Calculated properties

| crystal | symmetry | case | method | V/N [Å^3/atom] | measured |
|---|---|---|---|---|---|
| zincblende boron phosphide | - | - | GGA-PBE | 12.0 | volume 11.77 Å³/atom (diffraction) |
| sphalerite zinc selenide | - | - | PBE+D3 | 22.7 | volume 22.76 Å³/atom (diffraction) |
| zinc-blende ZnS | F-43m | -1.5% uniaxial strain along [001] | DFT-LDA | 18.4 | unstrained ZnS (F-43m): volume 19.78 Å³/atom (diffraction) |
| fcc platinum | - | +1.5% [110] uniaxial strain | AM05+SOC | 15.0 | unstrained Pt (Fm-3m): volume 15.08 Å³/atom (diffraction) |
| β-tin | No. 141 | under 1.5 GPa pressure | GGA-PBEsol | 26.2 | Sn (I41/amd) at ambient pressure: volume 27.06 Å³/atom (298 K, diffraction) |
| B2 cobalt aluminide | - | - | PET-OMAD-S (machine-learned potential) | 11.2 | - |
| galena (lead sulfide) | - | (001) biaxial strain, ε = +1.5% | LAK | 29.1 | unstrained PbS (Fm-3m): volume 25.91 Å³/atom (150 K, diffraction) |
| AlB2P2As | No. 119 | - | GGA-PBEsol | 15.0 | - |
| B1 cesium iodide | - | - | r²SCAN | 59.2 | CsI (Pm-3m): volume 47.62 Å³/atom (diffraction) |
| rorisite (CaFCl) | No. 129 | - | r²SCAN | 17.2 | volume 17.23 Å³/atom (diffraction) |
| HgTe (mercury telluride) | No. 216 | under 8 GPa pressure | GGA-PBEsol | 30.2 | HgTe (F-43m) at ambient pressure: volume 33.50 Å³/atom (diffraction) |
| InGaN2 | No. 166 | - | SevenNet-l3i5 (machine-learned potential) | 11.4 | - |
| fluoroperovskite cesium calcium fluoride | - | - | GGA-PBE | 19.3 | - |
| c-boron arsenide | - | under 2.5 GPa pressure | GGA-PBEsol | 13.4 | BAs (F-43m) at ambient pressure: volume 13.63 Å³/atom (diffraction) |
| Heusler HfPd2Al | - | under 16 GPa pressure | GGA-PBEsol | 14.8 | - |
| Ta3VC2 | P3m1 | - | r²SCAN | 13.1 | - |